{"formula": "W3MoO12", "sg": "P4", "case": "Ta_W center (site 1 of 3), 1 of 6 replaced", "xc": "DFT (LDA)", "remark": "doubtful", "net spin moment of the cell [μB]": 0.309, "largest spin moment on one atom [μB]": 0.034}
{"formula": "CdCl2-type cobalt dichloride", "case": "nanosheet, 4-layer", "xc": "rVV10", "cleavage energy [J/m²]": 0.3}
{"formula": "Bi2O2Se (bismuth oxyselenide)", "sg": "I4/mmm", "case": "(101) facet, 3.7 Å slab", "xc": "DFT-PBE", "ionization energy [eV]": 5.1, "experiment": "Bi2O2Se (I4/mmm): ionisation energy = 5.1 eV (n-type, valence band level)"}
{"formula": "Si5C3Ge2", "sg": "Cm", "case": "Vac_C^{0} center (site 3 of 3), 30-atom supercell, referenced to the pure elements", "xc": "r2SCAN+rVV10", "remark": "doubtful: it includes the strain energy of another functional's geometry", "formation energy [eV]": -1.0}
{"formula": "NiMoP2", "sg": "P6_3/mmc", "xc": "DFT-PBEsol", "lattice constant a [Å]": 3.312, "lattice constant c [Å]": 11.05, "density [g/cm³]": 6.855, "mean distance to the nearest neighbour [Å]": 2.318, "shortest distance between two atoms [Å]": 2.274}
{"formula": "alpha-Zr", "sg": "P63/mmc", "case": "Hf substituting for Zr, 6.25% Hf", "xc": "DFT (LDA)", "density of states within about 0.4 eV of the Fermi level [states/eV per atom]": 1.140}
{"formula": "WSeS", "sg": "C2/m", "case": "sheet, 1 layer", "xc": "HSE06@PBE", "electron affinity [eV]": 3.3}
{"formula": "Ni2ZrTiO6", "sg": "R3", "xc": "DFT-PBE", "remark": "doubtful", "theoretical widest gap near the Fermi level [eV]": 1.187, "theoretical gap between filled and empty levels [eV]": 1.187}
{"formula": "GaAl4P5", "sg": "I-4m2", "xc": "DFT-PBE", "lowest optical phonon at the zone centre (negative if imaginary) [cm⁻¹]": 87.22, "mean electronic relative permittivity": 8.609, "long-wavelength refractive index (mean over directions)": 2.934}
{"formula": "YNi2Si2(100)", "sg": "I4/mmm", "case": "7.9 Å slab", "xc": "DFT-PBEsol", "work function [eV]": 4.2}
{"formula": "cinnabar-type HgSe", "sg": "P3121", "xc": "HSE06@PBE", "theoretical widest gap near the Fermi level [eV]": 1.105, "theoretical gap between filled and empty levels [eV]": 1.105, "experiment": "HgSe (F-43m): band gap = 0.0 eV (zero-gap material)"}
{"formula": "Ca3CO", "sg": "Pm-3m", "xc": "DFT-PBEsol", "shear modulus (Hill average) [GPa]": 56.34, "Young's modulus (Hill average) [GPa]": 134.1, "elastic constant C11 [GPa]": 183.4, "elastic constant C12 [GPa]": 16.39, "elastic constant C44 [GPa]": 43.09, "Poisson's ratio (Hill average)": 0.190}
{"formula": "Hf2Ti3CN4", "sg": "R3m", "case": "N_C^{0} center, calculated in a cell of 40 atoms", "xc": "DFT-PBEsol", "density of states within about 0.4 eV of the Fermi level [states/eV per atom]": 0.337}
{"formula": "B3 aluminium arsenide", "case": "Si_Al center, 1 of 16 replaced", "xc": "PBE0", "theoretical gap between filled and empty levels [eV]": 0.000}
{"formula": "orthorhombic germanium(II) sulfide", "sg": "Pnma", "case": "nanosheet, 2-layer", "xc": "DFT (LDA)", "ionization energy [eV]": 4.8, "experiment": "GeS (orthorhombic (GeS-type, Pnma)): ionisation energy = 5.7 eV (photoemission)"}
{"formula": "SnHfO3", "sg": "R-3", "case": "nanosheet, 2-layer", "xc": "DFT (LDA)", "hole mass (harmonic mean over directions) [m_e]": 0.675}
{"formula": "WMoS4", "sg": "P-6m2", "xc": "r2SCAN+D3(BJ)", "volume [Å³ per atom]": 18}
{"formula": "Sb4Se3Te3(010)", "sg": "C2/m", "case": "8.3 Å slab", "xc": "WC", "remark": "doubtful: it includes the strain energy of another functional's geometry", "surface energy [J/m²]": 0.5}
{"formula": "LaGeSn(100)", "sg": "I-4m2", "case": "4.3 Å slab", "xc": "DFT (LDA)", "work function [eV]": 3.8}
{"formula": "Ti4Co4Sb3As", "sg": "P-43m", "xc": "DFT-PBE", "bulk modulus [GPa]": 145}
{"formula": "Tl6TaNbS4Se4", "sg": "Cmm2", "xc": "DFT-PBE", "density [g/cm³]": 6.432, "mean distance to the nearest neighbour [Å]": 2.648, "lattice constant a [Å]": 10.83, "lattice constant b [Å]": 11.61, "lattice constant c [Å]": 7.983, "mean distance from Nb to its 4 nearest neighbours [Å]": 2.355}
{"formula": "In (indium metal)", "sg": "P6_3/mmc", "xc": "DFT-PBE", "lattice constant a [Å]": 3.392, "lattice constant c [Å]": 11.06}
{"formula": "LuF3 (lutetium trifluoride)", "sg": "P-3m1", "xc": "DFT-PBEsol", "lattice constant a [Å]": 3.863, "lattice constant c [Å]": 4.267, "density [g/cm³]": 6.986, "mean distance to the nearest neighbour [Å]": 2.206, "shortest distance between two atoms [Å]": 2.134, "experiment": "LuF3 (orthorhombic, Pnma): density = 8.3 g/cm³ (298 K)"}
{"formula": "MnP-type platinum monogermanide", "xc": "PET-OMat-S (machine-learned potential)", "volume [Å³ per atom]": 17, "experiment": "volume = 16.14 Å³/atom (diffraction)"}